| compound | symmetry | case | method | remark | result | lab value |
|---|---|---|---|---|---|---|
| Hg₅SnSe₅Te | P3m1, trigonal | - | optB88-vdW | doubtful: it includes the strain energy of another functional's geometry | energy of formation -0.12 eV/atom | - |
| Ga₃PAsSb | C222₁, orthorhombic | - | r2SCAN | - | mean electron mass 0.07 m_e | - |
| CuBS₂ | I4̄2d, tetragonal | +2.25% biaxial strain in the (100) plane | HISS | - | calculated smallest direct gap 3.409 eV | unstrained CuBS2 (I-42d): band gap 3.61 eV (powder, UV-Vis diffuse reflectance) |
| 2H-gallium phosphide | - | -1.5% biaxial strain in the (10-10) plane | M06-SX | - | calculated smallest direct gap 2.173 eV | GaP (P63mc): band gap 2.19 eV (nanostructure, film, 10 K, photoluminescence excitation) |
| PbHf₁₀Si | C2/m, monoclinic | on the lattice of Ti10PbSi | r2SCAN | - | mean distance to the nearest neighbour 2.778 Å; mean distance from the Hf site to its 12 nearest neighbours 2.903 Å | - |
| RuW₂Ta₂ | C2/m, monoclinic | - | r²SCAN+SOC | - | volume 16.2 Å³/atom | - |
| ordered Ga₀.₄Al₀.₆N | R3m, rhombohedral | -3.6% biaxial strain in the (0001) plane | HSE06 | - | calculated smallest direct gap 4.361 eV | Ga0.4Al0.6N (alloy, wurtzite, P63mc): band gap 4.72 eV (film, 295 K, optical transmission) |
| cadmium sulphate | Cmcm, orthorhombic | - | MN15 | - | calculated smallest direct gap 7.815 eV | - |